Task: estimate the PBEsol result for Ni<sub>3</sub>Ga in R-3m, No. 166.
Answer: D(E) averaged from about 0.4 eV below to about 0.4 eV above E<sub>F</sub> 1.025 states/eV per atom, spin polarization P close to the Fermi level -17.46 % and largest single-site spin moment (m<sub>max</sub>) 0.173 μB

Q: What does r²SCAN give for LaFeIrSi2 in F222 (F222 order)?
A: The cell volume per atom is 17.0 Å^3/atom.

Q: What does MACE-MPA-0 (machine-learned potential) give for AgCu<sub>3</sub> in P6<sub>3</sub>/mmc, No. 194?
A: The bulk modulus K is 115 GPa.

Task: estimate the LDA result for Ni<sub>2</sub>Co<sub>5</sub>Si<sub>2</sub>Ge<sub>2</sub> in P3m1, No. 156.
Answer: ΔH<sub>f</sub> -0.37 eV per atom

Q: What does optB88-vdW give for Ir<sub>2</sub>RuNb in P4/mmm, No. 123 (remark: doubtful: differences from other cells or methods may come from unequal k-meshes, smearings or other settings)?
A: The VRH shear modulus G is 170.8 GPa, the VRH-averaged elastic modulus E is 432.6 GPa, the elastic modulus C<sub>11</sub> is 452.9 GPa, the elastic modulus C<sub>12</sub> is 236.5 GPa, the elastic modulus C<sub>13</sub> is 232.4 GPa and the elastic modulus C<sub>33</sub> is 464.4 GPa.

Task: estimate the LDA result for As<sub>2</sub>O<sub>3</sub> in R3m, No. 160 (uniaxial strain ∥ [1-100]: -3%) (remark: doubtful: it relaxed to a cell whose proportions differ from the given one's by over 8%).
Answer: average electron effective mass 0.50 m_e

As measured, SrCu2O3 (Cmmm) has a = 3.93 Å (290 K, powder X-ray diffraction, on the paper's own axes).
Task: estimate the r²SCAN result for SrCu2O3 in Cmmm (+1.5% uniaxial strain along [001]).
Answer: lattice parameter a 3.929 Å, lattice parameter b 11.48 Å, cell length c 3.568 Å, density 5.419 g/cm3, average nearest-neighbor distance 2.021 Å and shortest Cu nearest-neighbour distance 1.896 Å

Q: What does PET-MAD-S 1.6 (machine-learned potential) give for MgTiGa2 in P4/mmm?
A: The ΔH<sub>f</sub> is -0.34 eV per atom.